A7 P [R3̄m, No. 166] (-2% biaxial strain in the (0001) plane) was studied in r2SCAN+rVV10, where its power reflection coefficient at 589 nm equals 57.55 %, its n at 589 nm equals 4.457, its imaginary refractive index (589 nm) equals 3.495, its n at 193 nm equals 1.411 and its imaginary refractive index (193 nm) equals 3.260. Experimentally, unstrained P (white (yellow), I-43m) has a refractive index of 2.144.
copper chromium oxide (CuCrO₂) [P6₃/mmc, No. 194] (spins parallel) was studied in AM05, where its highest spin moment of any atom equals 2.800 μB. Experiment gives CuCrO2 (R-3m) an ordered moment of 2.8 μB (for Cr, give or take 0.2, the largest moment of an elliptical helix, at 5 K, by neutron diffraction, on a single crystal).
Within HSE06+D3, Si₂H₂Cl₄ [P2₁/c, No. 14] (at 2 GPa) is found to have a calculated bandgap of 5.79 eV.
thiogallate-type CdAl₂Se₄ (-0.8% biaxial strain in the (001) plane) was studied in SevenNet-0+D3(BJ) (machine-learned potential), where its atomic volume equals 25.0 A^3/atom. In the lab, unstrained CdAl2Se4 (I-4) shows a volume of 25.20 Å³/atom (diffraction).
lithium hafnium nitride (LiHf₂N₃) [P3̄m1, No. 164] was studied in r2SCAN, where its atomic volume equals 11.4 A^3/atom.
Within HSEsol, La4NiO8 [Cmmm] (+0.5% uniaxial strain along [001]) is found to have a calculated bandgap of 2.01 eV.
Within HSE06, AgCu₂PSe₄ [P4̄2m, No. 111] is found to have a calculated bandgap of 1.19 eV.
C24H12 [P21/c] was studied in HSE06+D3(BJ), where its wavenumber of the lowest-lying optical phonon at the Brillouin zone centre (negative if imaginary) equals 34.89 1/cm.
Rh3CuAl4 [Pmmm] was studied in PBEsol+SOC, where its density of states within about 0.2 eV of the Fermi energy equals 0.393 states/eV per atom.
Within MS0, barium copper hafnium sulfide (Ba₂Cu₂HfS₅) [C2/m, No. 12] (remark: doubtful: it includes the strain energy of another functional's geometry) is found to have a formation enthalpy of -1.53 eV/atom.
Within LDA, CsCaSbCl6 [P312] is found to have a calculated bandgap of 3.37 eV.
Within r2SCAN+rVV10, indium cobalt iodide (InCoI₃) [C2/m, No. 12] (on the lattice of InMnI3) is found to have an average nearest-neighbour interatomic distance of 2.731 angstrom and a mean bond length between the Co site and its 4 nearest neighbours of 2.601 angstrom.